Task: estimate the DFT-LDA result for the potassium sodium phosphide KNa$_{2}$P (Pmmn).
Answer: cell volume per atom 26 A^3/atom

Task: estimate the r²SCAN+D4 result for Ba2Lu2O5 (P4/mmm) (+1.5% biaxial strain in the (001) plane).
Answer: cell volume per atom 17 A^3/atom

Q: What does MS0 give for the strontium lanthanum silver fluoride Sr$_{2}$LaAgF$_{8}$ (I4/mmm)?
A: The cell volume per atom is 16 A^3/atom.

Task: estimate the DFT (PBEsol) result for rhombohedral BaTiO$_{3}$ (pressure: 8 GPa).
Answer: cell volume per atom 12 A^3/atom
When BaTiO3 (R3m) at ambient pressure is measured, the volume is 12.84 Å³/atom (diffraction).

Task: estimate the PET-OMAD-S (machine-learned potential) result for Cu1 F1 Se1 Sr1 (P4/nmm) (+2% uniaxial strain parallel to [110]).
Answer: cell volume per atom 18 A^3/atom
In experiments on unstrained Cu1 F1 Se1 Sr1 (P4/nmm), the volume is 18.25 Å³/atom (diffraction).

Q: What does HSE06 hybrid DFT give for H6 Ir1 K1 Na1 Rb1 (F$\bar{4}$3m)?
A: The cell volume per atom is 15 A^3/atom.

Task: estimate the MACE-MPA-0 (machine-learned potential) result for intermetallic V$_{2}$MoPd (P4/nmm).
Answer: cell volume per atom 15 A^3/atom

Task: estimate the PET-MAD-S 1.6 (machine-learned potential) result for Be1 Se3 Te1 Zn3 (P3m1).
Answer: cell volume per atom 23 A^3/atom

Task: estimate the vdW-DF3-opt1 result for Pt8Cu (I4/mmm).
Answer: cell volume per atom 15 A^3/atom

Q: What does DFT (PBEsol) give for the barium hafnium oxide Ba$_{6}$HfO$_{8}$ (Fm$\bar{3}$m) (pressure: 4 GPa)?
A: The cell volume per atom is 19 A^3/atom.

Task: estimate the r2SCAN meta-GGA result for the calcium aluminum oxide Ca$_{3}$AlO (Pm$\bar{3}$m).
Answer: cell volume per atom 22 A^3/atom

Task: estimate the N12 result for intermetallic LaY$_{3}$Ni$_{4}$ (Cm).
Answer: cell volume per atom 20 A^3/atom

Q: What does HSE06 hybrid DFT give for the sodium mercury fluoride Na$_{2}$HgF$_{5}$ (P4/mmm)?
A: The cell volume per atom is 18 A^3/atom.

Q: What does HSE06 hybrid DFT give for Mg1 Na2 Si1 Te4 (I$\bar{4}$2m)?
A: The cell volume per atom is 30 A^3/atom.

Task: estimate the r²SCAN+rVV10 result for α-PbO (+1.5% uniaxial strain parallel to [001]).
Answer: cell volume per atom 20 A^3/atom
Experimentally, unstrained PbO (P4/nmm) has a volume of 19.64 Å³/atom (diffraction).

Q: What does DFT (PBEsol) give for the indium telluride InTe (Fm$\bar{3}$m)?
A: The cell volume per atom is 29 A^3/atom.
Experimentally, it has a volume of 29.22 Å³/atom (diffraction).